{"formula": "Mg2Si", "sg": "No. 225", "case": "under biaxial strain of -2.25% in the (001) plane", "observed": "unstrained Mg2Si (Fm-3m): volume = 21.22 Å³/atom (diffraction)", "xc": "LDA", "volume [Å³ per atom]": 19.7}
{"formula": "TiNb2Ru3", "sg": "P4/mmm", "xc": "PBE", "density of states within about 0.2 eV of the Fermi level [states/eV per atom]": 0.972}